{"compound": "WPt2Cd", "space_group": "#123", "method": "LDA", "E_form [eV per atom]": -0.35}
{"compound": "Sr3Mg2Ag2Bi4", "space_group": "P-3m1", "method": "r2SCAN", "E_form [eV per atom]": -0.74}
{"compound": "HfPdSi", "space_group": "#62", "method": "PBEsol", "remark": "doubtful: it includes the strain energy of another functional's geometry", "E_form [eV per atom]": -1.03}
{"compound": "ordered Ge1.5Si1.5C2", "space_group": "#44", "system": "shear strain of +1.5% between the [010] and [100] directions", "method": "GFN1-xTB (tight binding)", "N(E) within ~0.2 eV of EF [states/eV per atom]": 0.130, "strain energy [meV per atom]": 0.573, "tangential stress [GPa]": 0.887}
{"compound": "C5H3I2N", "space_group": "#42", "method": "HSE06+D3", "computed minimum direct band gap [eV]": 4.530}
{"compound": "Cs2LiCrH6", "space_group": "#164", "system": "spins antiparallel between neighbouring (0001) planes", "method": "HSE06", "computed energy gap [eV]": 4.64}
{"compound": "BiAsSb2S3Te3", "space_group": "#6", "method": "r2SCAN+D3(BJ)", "reflectance at 589 nm [%]": 53.92, "refractive index at 589 nm": 5.146, "Im(ñ) at 589 nm": 2.627, "refractive index at 193 nm": 1.015, "Im(ñ) at 193 nm": 1.607}
{"compound": "MnCo3Pt2Ni2", "space_group": "#115", "system": "under 12 GPa", "method": "r2SCAN", "a [angstrom]": 3.615, "c lattice constant [angstrom]": 7.192, "crystal density [g/cm³]": 13.06, "mean nearest-neighbour (NN) spacing [angstrom]": 2.516, "shortest bond length from Co to its first coordination sphere [angstrom]": 2.493, "maximum first-shell Co–neighbour separation r_max [angstrom]": 2.607}
{"compound": "NbZrB2", "space_group": "#38", "method": "PBEsol", "E_form [eV per atom]": -0.78}
{"compound": "ZnAl2SnN4", "space_group": "#121", "method": "PBEsol", "me* [m₀]": 0.20}
{"compound": "RhCu3Al6", "space_group": "#156", "method": "PBEsol", "N(E) within ~0.2 eV of EF [states/eV per atom]": 0.183, "GH [GPa]": 79.95, "isotropic Young's modulus in the Voigt–Reuss–Hill (VRH) scheme [GPa]": 197.7, "C11 [GPa]": 225.1, "C12 [GPa]": 84.30, "C13 [GPa]": 51.72}
{"compound": "Hf2TiO5", "space_group": "#36", "system": "under 4 GPa", "method": "HSE06", "computed energy gap [eV]": 1.52}
{"compound": "Cd5S2SeTe2", "space_group": "#8", "method": "BLYP+D3(BJ)", "volume [Å³ per atom]": 29.0}
{"compound": "ZrNi2Si2", "space_group": "#139", "system": "(001) in-plane biaxial strain of +2%", "measured": "unstrained ZrNi2Si2 (I4/mmm): volume 13.61 Å³/atom (diffraction)", "method": "HSE06", "volume [Å³ per atom]": 13.7}
{"compound": "Ag2MnSO6", "space_group": "R3", "method": "LAK", "remark": "doubtful: it includes the strain energy of another functional's geometry", "E_form [eV per atom]": -1.08}
{"compound": "K4HF3", "space_group": "Pm-3m", "method": "r2SCAN", "hole conductivity effective mass (directional harmonic mean) [m₀]": 1.287}
{"compound": "La2O3", "space_group": "#62", "measured": "La2O3 (Ia-3): volume 18.62 Å³/atom (diffraction)", "method": "PET-OMat-S+D3(BJ) (machine-learned potential)", "volume [Å³ per atom]": 15.6}
{"compound": "Ti4O5", "space_group": "#87", "system": "(100) in-plane biaxial strain of +2%", "method": "MS-B86bl", "N(E) within ~0.2 eV of EF [states/eV per atom]": 0.449, "strain energy [meV per atom]": 7.697, "average in-plane stress (tensile positive) [GPa]": 7.327}
{"compound": "LiNbO3-type ZnSnO3", "space_group": "R3c", "system": "+1.5% biaxial strain in the (11-20) plane, other dimensions held", "method": "HSE06", "remark": "doubtful", "hole conductivity effective mass (directional harmonic mean) [m₀]": 2.440}
{"compound": "FeNiF6", "space_group": "#148", "method": "PBEsol", "volume [Å³ per atom]": 11.8}
{"compound": "HfZrTi6Mn4", "space_group": "#139", "system": "under 20 GPa", "method": "r2SCAN", "a [angstrom]": 4.127, "c lattice constant [angstrom]": 19.27, "crystal density [g/cm³]": 7.862, "mean nearest-neighbour (NN) spacing [angstrom]": 2.534, "shortest bond length from Mn to its first coordination sphere [angstrom]": 2.442, "maximum first-shell Mn–neighbour separation r_max [angstrom]": 2.534}
{"compound": "ZnTe", "space_group": "P63/mmc", "measured": "ZnTe (F-43m): volume 28.22 Å³/atom (diffraction)", "method": "PET-OMAD-S (machine-learned potential)", "volume [Å³ per atom]": 23.0}
{"compound": "HfAg3", "space_group": "#221", "method": "SevenNet-0 (machine-learned potential)", "E_form [eV per atom]": 0.02}
{"compound": "CsAuTeSe2", "space_group": "#15", "method": "PET-OMat-S+D3(BJ) (machine-learned potential)", "GH [GPa]": 10.02, "isotropic Young's modulus in the Voigt–Reuss–Hill (VRH) scheme [GPa]": 25.30, "ν_VRH": 0.262, "aggregate compressional wave velocity VP [km s⁻¹]": 2.223, "transverse acoustic velocity vT in polycrystalline form [km s⁻¹]": 1.262, "Debye temperature (elastic) [K]": 130.9}
{"compound": "LaAuCuGa2", "space_group": "#129", "system": "(001) in-plane biaxial strain of -0.5%", "method": "r2SCAN", "a [angstrom]": 4.333, "c lattice constant [angstrom]": 10.30, "crystal density [g/cm³]": 9.253, "mean nearest-neighbour (NN) spacing [angstrom]": 2.647, "shortest bond length from Cu to its first coordination sphere [angstrom]": 2.415, "maximum first-shell Cu–neighbour separation r_max [angstrom]": 2.497}
{"compound": "HfWZr2Si4", "space_group": "#25", "method": "PBEsol", "lowest ω_opt(Γ) (< 0 if imaginary) [cm⁻¹]": 33.97}
{"compound": "HfAu2", "space_group": "#139", "system": "under 3 GPa", "method": "LDA", "computed energy gap [eV]": 0.00}
{"compound": "Mg3Pt2Sn2", "space_group": "R-3m", "method": "LDA", "N(E) within ~0.2 eV of EF [states/eV per atom]": 0.277}
{"compound": "L12 PdCu3", "space_group": "Pm-3m", "system": "-2% uniaxial strain along [111]", "measured": "unstrained PdCu3 (Fm-3m): band gap 0 eV (a metal, no gap)", "method": "r2SCAN", "computed energy gap [eV]": 0.00}
{"compound": "ZrAu6Al", "space_group": "#123", "method": "LDA", "N(E) within ~0.2 eV of EF [states/eV per atom]": 0.604}
{"compound": "ordered Zr0.25Ti0.75Se3", "space_group": "#8", "system": "+0.5% strain applied along the [100] axis", "method": "GFN1-xTB (tight binding)", "remark": "doubtful", "strain energy [meV per atom]": 0.356, "tension-positive uniaxial stress [GPa]": 1.265}
{"compound": "Zr2ZnAl", "space_group": "P4/mmm", "method": "LDA", "Debye temperature (elastic) [K]": 355.3}